DFT results

We ran r²SCAN on Ge1 N2 S1 Ti4 [P-6m2] (remark: metallic, and in good metals electrons carry most of the heat) and found that its K/μ is 1.64, its longitudinal acoustic velocity is 7.86 km s⁻¹, its v<sub>t</sub> is 4.56 km s⁻¹, its mean sound speed is 5.06 km s⁻¹, its θ<sub>Debye</sub> is 649 K and its minimum lattice contribution to the thermal conductivity is 1.8 W/(m K).

We ran r²SCAN on Cu1 Mn1 S1 Te1 [R3m] (remark: metallic, and in good metals electrons carry most of the heat) and found that its K/μ is 5.48, its longitudinal acoustic velocity is 3.83 km s⁻¹, its v<sub>t</sub> is 1.47 km s⁻¹, its mean sound speed is 1.66 km s⁻¹, its θ<sub>Debye</sub> is 174 K and its minimum lattice contribution to the thermal conductivity is 0.46 W/(m K).

When Mg1 Pt1 Zr2 [P4mm] is calculated with r²SCAN (remark: metallic, and in good metals electrons carry most of the heat), the K/μ is 2.05, the longitudinal acoustic velocity is 4.41 km s⁻¹, the v<sub>t</sub> is 2.40 km s⁻¹, the mean sound speed is 2.68 km s⁻¹, the θ<sub>Debye</sub> is 293 K and the minimum lattice contribution to the thermal conductivity is 0.69 W/(m K).

We ran r2SCAN+rVV10 on Ag1 Rb3 Se2 [R-3c] and found that its K/μ is 2.99, its longitudinal acoustic velocity is 2.65 km s⁻¹, its v<sub>t</sub> is 1.27 km s⁻¹, its mean sound speed is 1.43 km s⁻¹, its θ<sub>Debye</sub> is 126 K and its minimum lattice contribution to the thermal conductivity is 0.25 W/(m K).

When Sr2Ni2Rh [Immm] is calculated with r²SCAN (remark: metallic, and in good metals electrons carry most of the heat), the K/μ is 2.20, the longitudinal acoustic velocity is 4.01 km s⁻¹, the v<sub>t</sub> is 2.13 km s⁻¹, the mean sound speed is 2.38 km s⁻¹, the θ<sub>Debye</sub> is 258 K and the minimum lattice contribution to the thermal conductivity is 0.61 W/(m K).

When Ir1 Ni1 Ru1 Ta1 [Pmmm] is calculated with r²SCAN (remark: metallic, and in good metals electrons carry most of the heat), the K/μ is 1.88, the longitudinal acoustic velocity is 5.62 km s⁻¹, the v<sub>t</sub> is 3.14 km s⁻¹, the mean sound speed is 3.50 km s⁻¹, the θ<sub>Debye</sub> is 433 K and the minimum lattice contribution to the thermal conductivity is 1.1 W/(m K).

We ran r²SCAN on Mn1 Ni1 Pt1 Zn1 [I-4m2] (remark: metallic, and in good metals electrons carry most of the heat) and found that its K/μ is 2.47, its longitudinal acoustic velocity is 4.75 km s⁻¹, its v<sub>t</sub> is 2.44 km s⁻¹, its mean sound speed is 2.73 km s⁻¹, its θ<sub>Debye</sub> is 344 K and its minimum lattice contribution to the thermal conductivity is 0.96 W/(m K).

We ran r2SCAN+U on Sr(VO)<sub>2</sub>(PO<sub>4</sub>)<sub>2</sub>·4H<sub>2</sub>O [Cc] and found that its K/μ is 2.07, its longitudinal acoustic velocity is 6.47 km s⁻¹, its v<sub>t</sub> is 3.51 km s⁻¹, its mean sound speed is 3.91 km s⁻¹, its θ<sub>Debye</sub> is 551 K and its minimum lattice contribution to the thermal conductivity is 1.7 W/(m K).

We ran r²SCAN on Hf1 O6 Sr1 Te1 [P-31c] and found that its K/μ is 2.10, its longitudinal acoustic velocity is 5.10 km s⁻¹, its v<sub>t</sub> is 2.75 km s⁻¹, its mean sound speed is 3.07 km s⁻¹, its θ<sub>Debye</sub> is 373 K and its minimum lattice contribution to the thermal conductivity is 0.98 W/(m K).

When Ba2 Bi1 Dy1 O6 [Fm-3m] is calculated with r²SCAN, the K/μ is 1.70, the longitudinal acoustic velocity is 5.50 km s⁻¹, the v<sub>t</sub> is 3.16 km s⁻¹, the mean sound speed is 3.51 km s⁻¹, the θ<sub>Debye</sub> is 415 K and the minimum lattice contribution to the thermal conductivity is 1.0 W/(m K).

When Al4 Co1 Sr1 [Pmma] is calculated with r²SCAN (remark: metallic, and in good metals electrons carry most of the heat), the K/μ is 1.27, the longitudinal acoustic velocity is 5.89 km s⁻¹, the v<sub>t</sub> is 3.65 km s⁻¹, the mean sound speed is 4.02 km s⁻¹, the θ<sub>Debye</sub> is 450 K and the minimum lattice contribution to the thermal conductivity is 1.0 W/(m K).

When Ba1 Rb1 S4 V1 [P2<sub>1</sub>/m] is calculated with r2SCAN+rVV10, the K/μ is 1.83, the longitudinal acoustic velocity is 3.14 km s⁻¹, the v<sub>t</sub> is 1.77 km s⁻¹, the mean sound speed is 1.97 km s⁻¹, the θ<sub>Debye</sub> is 192 K and the minimum lattice contribution to the thermal conductivity is 0.40 W/(m K).

When C1 Fe3 V3 [Fd-3m] is calculated with r²SCAN (remark: metallic, and in good metals electrons carry most of the heat), the K/μ is 1.74, the longitudinal acoustic velocity is 7.03 km s⁻¹, the v<sub>t</sub> is 4.01 km s⁻¹, the mean sound speed is 4.46 km s⁻¹, the θ<sub>Debye</sub> is 589 K and the minimum lattice contribution to the thermal conductivity is 1.7 W/(m K).

When Mn5 O8 [C2/m] is calculated with r2SCAN+U, the K/μ is 1.67, the longitudinal acoustic velocity is 6.00 km s⁻¹, the v<sub>t</sub> is 3.46 km s⁻¹, the mean sound speed is 3.84 km s⁻¹, the θ<sub>Debye</sub> is 500 K and the minimum lattice contribution to the thermal conductivity is 1.4 W/(m K).

We ran r2SCAN+rVV10 on Cu1 Sb1 Sr1 [P6<sub>3</sub>/mmc] and found that its K/μ is 1.40, its longitudinal acoustic velocity is 4.30 km s⁻¹, its v<sub>t</sub> is 2.60 km s⁻¹, its mean sound speed is 2.88 km s⁻¹, its θ<sub>Debye</sub> is 290 K and its minimum lattice contribution to the thermal conductivity is 0.61 W/(m K). In experiments on Cu1 Sb1 Sr1 (P63/mmc), the longitudinal speed of sound is 4.24 km/s (at room temperature, by ultrasonic pulses, on a polycrystal), the transverse speed of sound is 2.5 km/s (polycrystal, 295 K, ultrasonic pulse), the mean speed of sound is 2.8 km/s (polycrystal, 99% dense, 295 K, sing-around ultrasonics) and the Debye temperature is 279 K (polycrystal, from elastic constants, from room-temperature ultrasonic sound velocities).

We ran r²SCAN on Al1 Hf4 In1 [C2/m] (remark: metallic, and in good metals electrons carry most of the heat) and found that its K/μ is 2.01, its longitudinal acoustic velocity is 4.05 km s⁻¹, its v<sub>t</sub> is 2.21 km s⁻¹, its mean sound speed is 2.47 km s⁻¹, its θ<sub>Debye</sub> is 267 K and its minimum lattice contribution to the thermal conductivity is 0.62 W/(m K).

We ran r²SCAN on Ge4 Rh4 Sr3 [I-43m] (remark: metallic, and in good metals electrons carry most of the heat) and found that its K/μ is 2.32, its longitudinal acoustic velocity is 4.78 km s⁻¹, its v<sub>t</sub> is 2.50 km s⁻¹, its mean sound speed is 2.80 km s⁻¹, its θ<sub>Debye</sub> is 303 K and its minimum lattice contribution to the thermal conductivity is 0.72 W/(m K).

We ran r²SCAN on C2 N4 Sr1 Zn1 [Cmcm] and found that its K/μ is 4.04, its longitudinal acoustic velocity is 5.36 km s⁻¹, its v<sub>t</sub> is 2.31 km s⁻¹, its mean sound speed is 2.61 km s⁻¹, its θ<sub>Debye</sub> is 320 K and its minimum lattice contribution to the thermal conductivity is 0.94 W/(m K).

When Au4 Ca1 Mg2 Zn1 [R-3m] is calculated with r²SCAN (remark: metallic, and in good metals electrons carry most of the heat), the K/μ is 3.25, the longitudinal acoustic velocity is 3.04 km s⁻¹, the v<sub>t</sub> is 1.42 km s⁻¹, the mean sound speed is 1.60 km s⁻¹, the θ<sub>Debye</sub> is 178 K and the minimum lattice contribution to the thermal conductivity is 0.46 W/(m K).

We ran r²SCAN on SrYZn4 [P6/mmm] (remark: metallic, and in good metals electrons carry most of the heat) and found that its K/μ is 1.83, its longitudinal acoustic velocity is 4.08 km s⁻¹, its v<sub>t</sub> is 2.29 km s⁻¹, its mean sound speed is 2.55 km s⁻¹, its θ<sub>Debye</sub> is 269 K and its minimum lattice contribution to the thermal conductivity is 0.61 W/(m K).

We ran r²SCAN on Fe3 Ga1 Ni4 [I4/mmm] (remark: metallic, and in good metals electrons carry most of the heat) and found that its K/μ is 2.34, its longitudinal acoustic velocity is 5.85 km s⁻¹, its v<sub>t</sub> is 3.05 km s⁻¹, its mean sound speed is 3.42 km s⁻¹, its θ<sub>Debye</sub> is 452 K and its minimum lattice contribution to the thermal conductivity is 1.3 W/(m K).

When Sc2AuZn3 [Pmm2] is calculated with r²SCAN (remark: metallic, and in good metals electrons carry most of the heat), the K/μ is 1.83, the longitudinal acoustic velocity is 4.64 km s⁻¹, the v<sub>t</sub> is 2.61 km s⁻¹, the mean sound speed is 2.91 km s⁻¹, the θ<sub>Debye</sub> is 333 K and the minimum lattice contribution to the thermal conductivity is 0.81 W/(m K).

When VMoAl [P3m1] is calculated with r²SCAN (remark: metallic, and in good metals electrons carry most of the heat), the K/μ is 2.14, the longitudinal acoustic velocity is 6.88 km s⁻¹, the v<sub>t</sub> is 3.69 km s⁻¹, the mean sound speed is 4.12 km s⁻¹, the θ<sub>Debye</sub> is 502 K and the minimum lattice contribution to the thermal conductivity is 1.3 W/(m K).

When Hf1 Mn9 W2 [R-3m] is calculated with r²SCAN (remark: metallic, and in good metals electrons carry most of the heat), the K/μ is 1.15, the longitudinal acoustic velocity is 4.64 km s⁻¹, the v<sub>t</sub> is 2.94 km s⁻¹, the mean sound speed is 3.24 km s⁻¹, the θ<sub>Debye</sub> is 402 K and the minimum lattice contribution to the thermal conductivity is 1.0 W/(m K).

When Sb1 Se6 Sn3 [P2<sub>1</sub>/m] is calculated with r2SCAN+rVV10 (remark: metallic, and in good metals electrons carry most of the heat), the K/μ is 2.43, the longitudinal acoustic velocity is 2.89 km s⁻¹, the v<sub>t</sub> is 1.49 km s⁻¹, the mean sound speed is 1.67 km s⁻¹, the θ<sub>Debye</sub> is 165 K and the minimum lattice contribution to the thermal conductivity is 0.36 W/(m K).

When Br1 C2 Cs1 N2 Ni1 [I4/mmm] is calculated with r²SCAN, the K/μ is 2.28, the longitudinal acoustic velocity is 3.84 km s⁻¹, the v<sub>t</sub> is 2.02 km s⁻¹, the mean sound speed is 2.26 km s⁻¹, the θ<sub>Debye</sub> is 244 K and the minimum lattice contribution to the thermal conductivity is 0.58 W/(m K).

We ran r²SCAN on Au2 Rh1 Zn8 [C2/m] (remark: metallic, and in good metals electrons carry most of the heat) and found that its K/μ is 4.82, its longitudinal acoustic velocity is 3.56 km s⁻¹, its v<sub>t</sub> is 1.44 km s⁻¹, its mean sound speed is 1.63 km s⁻¹, its θ<sub>Debye</sub> is 195 K and its minimum lattice contribution to the thermal conductivity is 0.58 W/(m K).

We ran r²SCAN on N1 Ta3 Zn3 [Fd-3m] (remark: metallic, and in good metals electrons carry most of the heat) and found that its K/μ is 1.69, its longitudinal acoustic velocity is 5.30 km s⁻¹, its v<sub>t</sub> is 3.05 km s⁻¹, its mean sound speed is 3.39 km s⁻¹, its θ<sub>Debye</sub> is 420 K and its minimum lattice contribution to the thermal conductivity is 1.1 W/(m K).

We ran r2SCAN+rVV10 on Bi4 Te7 V1 [P-3m1] and found that its K/μ is 1.61, its longitudinal acoustic velocity is 2.79 km s⁻¹, its v<sub>t</sub> is 1.62 km s⁻¹, its mean sound speed is 1.80 km s⁻¹, its θ<sub>Debye</sub> is 167 K and its minimum lattice contribution to the thermal conductivity is 0.33 W/(m K).

We ran r²SCAN on Ba3ZnSn3 [C2/m] (remark: metallic, and in good metals electrons carry most of the heat) and found that its K/μ is 1.62, its longitudinal acoustic velocity is 3.25 km s⁻¹, its v<sub>t</sub> is 1.89 km s⁻¹, its mean sound speed is 2.10 km s⁻¹, its θ<sub>Debye</sub> is 190 K and its minimum lattice contribution to the thermal conductivity is 0.36 W/(m K).

When Ba2 Fe2 O6 Sr1 [I4/mmm] is calculated with r2SCAN+U, the K/μ is 2.06, the longitudinal acoustic velocity is 5.60 km s⁻¹, the v<sub>t</sub> is 3.04 km s⁻¹, the mean sound speed is 3.39 km s⁻¹, the θ<sub>Debye</sub> is 411 K and the minimum lattice contribution to the thermal conductivity is 1.1 W/(m K).

When Nd1 Pd2 Si2 [I4/mmm] is calculated with r²SCAN (remark: metallic, and in good metals electrons carry most of the heat), the K/μ is 2.17, the longitudinal acoustic velocity is 5.31 km s⁻¹, the v<sub>t</sub> is 2.84 km s⁻¹, the mean sound speed is 3.17 km s⁻¹, the θ<sub>Debye</sub> is 362 K and the minimum lattice contribution to the thermal conductivity is 0.90 W/(m K).